{"formula": "CaMnF6", "sg": "C2/m", "case": "(100) face, 7.8 Å thick film", "xc": "DFT-PBEsol", "γ_surf [J m⁻²]": 0.3}
{"formula": "MoNi8", "sg": "I4/mmm", "case": "(100) face, 14.9 Å thick film", "xc": "DFT-PBEsol", "remark": "doubtful: the cells may be in different spin or electronic states, so their differences needn't come from the stated change", "density of electronic states g(E) within roughly 0.2 eV on either side of the Fermi level [states/eV per atom]": 1.538}
{"formula": "Pt2Ni3Cu", "sg": "P4/mmm", "xc": "hybrid DFT (HSE06)", "density of electronic states g(E) within roughly 0.4 eV on either side of the Fermi level [states/eV per atom]": 0.399, "near-EF spin polarization [%]": -48.40, "highest spin moment of any atom [μ_B]": 1.285}
{"formula": "Ti2TaZn6", "sg": "P6/mmm", "case": "(10-10) face, 6.3 Å thick film", "xc": "HSEsol", "density of electronic states g(E) within roughly 0.2 eV on either side of the Fermi level [states/eV per atom]": 0.583}
{"formula": "TiZn3", "case": "(0001) film, about 8 Å thick, with Cd for the outermost Zn", "xc": "DFT (r2SCAN)", "remark": "doubtful", "electron work function [eV]": 4.1}
{"formula": "NbWS4", "sg": "P1", "case": "neutral W_{Nb} center, calculated in a cell of 36 atoms", "xc": "SG4", "density of electronic states g(E) within roughly 0.4 eV on either side of the Fermi level [states/eV per atom]": 0.387}
{"formula": "Sr2Cu2ZnO2S2", "sg": "I4/mmm", "case": "(100) face, 6.0 Å thick film", "xc": "MS-PBEl", "remark": "doubtful: it includes the strain energy of another functional's geometry", "γ_surf [J m⁻²]": 0.7}
{"formula": "eulytite (Bi4Si3O12)", "case": "Si-site vanadium, 1 out of 6", "xc": "PBEsol+U", "remark": "doubtful", "calculated widest band gap in the vicinity of the Fermi level [eV]": 2.259, "expt.": "undoped Bi4Si3O12 (I-43d): optical gap 4.35 eV (single crystal, transmission cut-off wavelength)"}
{"formula": "K3NbSe2Te2", "sg": "Fmm2", "case": "(110) face, 20.2 Å thick film", "xc": "HISS", "electron affinity χ [eV]": 3.5}
{"formula": "AgPbAsS3", "sg": "P2_1/c", "case": "(001) face, 7.3 Å thick film", "xc": "hybrid DFT (HSE06)", "γ_surf [J m⁻²]": 0.2}
{"formula": "ScBiTe3", "sg": "R3m", "xc": "HSE06+D3", "calculated band gap [eV]": 1.3}
{"formula": "Sr4SbAsBr2", "sg": "I-4m2", "xc": "DFT (r2SCAN)", "orientationally averaged effective hole mass (harmonic average) [mₑ]": 0.567, "polycrystalline shear modulus in the Voigt-Reuss-Hill approximation [GPa]": 18.44, "Young's modulus (Voigt–Reuss–Hill average) [GPa]": 45.40, "E_mix (ref. Sr2SbBr and Sr2AsBr, both I41/amd) [meV/atom]": 7.503, "Poisson's ratio (Hill)": 0.231, "polycrystalline P-wave velocity [km s⁻¹]": 3.537}
{"formula": "Mg3Rh2Zn4", "sg": "C2/m", "case": "(100) face, 12.5 Å thick film", "xc": "hybrid DFT (HSE06)", "remark": "doubtful: it includes the strain energy of another functional's geometry", "γ_surf [J m⁻²]": 1.4}
{"formula": "MgCd3Sc6Ag2", "sg": "I4mm", "xc": "DFT (r2SCAN)", "ρ [g/cm3]": 5.489, "average nearest-neighbor distance ⟨dNN⟩ [Å]": 2.990, "cell length a [Å]": 4.903, "c [Å]": 21.32, "mean interatomic distance between magnesium and its 14 nearest neighbouring atoms [Å]": 3.254, "mean interatomic distance between cadmium and its 14 nearest neighbouring atoms [Å]": 3.247}
{"formula": "Sr2GdO4", "sg": "Pbam", "case": "(010) face, 15.1 Å thick film", "xc": "hybrid DFT (HSE06)", "remark": "doubtful: it includes the strain energy of another functional's geometry", "γ_surf [J m⁻²]": 0.9}
{"formula": "Sc4C2SbTe", "sg": "P-6m2", "xc": "PET-MAD-S 1.6 (machine-learned potential)", "C44 [GPa]": 74.32, "Poisson's ratio (Hill)": 0.208, "polycrystalline P-wave velocity [km s⁻¹]": 6.013, "transverse wave speed cT in a polycrystalline solid [km s⁻¹]": 3.653, "θD from elastic constants [K]": 457.4}
{"formula": "scheelite-type BaWO4", "sg": "I4_1/a", "case": "(001) face, 9.4 Å thick film", "xc": "DFT (r2SCAN)", "average nearest-neighbor distance ⟨dNN⟩ [Å]": 1.947, "slab thickness between the outermost nuclei [Å]": 8.135, "minimum nearest-neighbour distance [Å]": 1.776}
{"formula": "CaAu3Sn3", "sg": "P21/m", "xc": "hybrid DFT (HSE06)", "calculated band gap [eV]": 0.0}
{"formula": "Hg2Zn2Se3Te", "sg": "P-4m2", "case": "Fe_{Zn} center, 1 out of 8", "xc": "DFT-PBEsol", "net spin magnetisation per cell [μ_B]": 4.074, "highest spin moment of any atom [μ_B]": 3.224}
{"formula": "Y2TeS", "sg": "P63/mmc", "case": "(11-20) surface, 6.0 Å film", "xc": "DFT-PBEsol", "density of electronic states g(E) within roughly 0.2 eV on either side of the Fermi level [states/eV per atom]": 0.508}
{"formula": "MgB4", "sg": "Pnma", "case": "(001) surface, 7.4 Å film", "xc": "SCAN+rVV10", "remark": "doubtful: it includes the strain energy of another functional's geometry", "γ_surf [J m⁻²]": 2.5}
{"formula": "Mg5Sb", "sg": "Cmmm", "case": "(100) face, 6.6 Å thick film", "xc": "BEEF-vdW", "electron work function [eV]": 4.0}
{"formula": "NiPd3Al4Pb4", "sg": "P-43m", "xc": "EAM (force field)", "ω_max(Γ) of the simulation cell [cm-1]": 180.4, "E_mix (ref. NiAlPb and PdAlPb, both F-43m) [meV/atom]": 1.382}
{"formula": "Hg5S3Se2", "sg": "C2", "case": "(100) surface, 14.2 Å film", "xc": "DFT-PBEsol", "average nearest-neighbor distance ⟨dNN⟩ [Å]": 2.479, "slab thickness between the outermost nuclei [Å]": 13.98, "minimum nearest-neighbour distance [Å]": 2.322}